Simulation summary

compound; space group; theory; result; experimental value
CsRb2YBr6; P21; HSE06; calculated VBM–CBM gap 5.80 eV; -
KNaAu2O4; P2/m; r²SCAN+rVV10; ΔHf -0.91 eV atom⁻¹; -
stibnite (Sb₂S₃); -; r²SCAN+rVV10; volume per atom 26.2 Å^3/atom; volume 24.38 Å³/atom (293 K, diffraction)
Tl2Pt3S4; Fmmm; HSE06; calculated VBM–CBM gap 1.28 eV; -
K2Cu(SO4)Cl2; Pnma; r2SCAN; volume per atom 19.2 Å^3/atom; volume 19.14 Å³/atom (diffraction)
hexagonal Ir₃RhCo₂Fe₂; P6̄m2, hexagonal; r2SCAN; volume per atom 13.0 Å^3/atom; -
hexagonal AgLuO₂; P6₃/mmc, hexagonal; HSE06; calculated VBM–CBM gap 3.55 eV; -
orthorhombic Li₂(OH)₂·H₂O; Ama2, orthorhombic; r²SCAN+rVV10; magnetic moment 0.00 μB/atom; -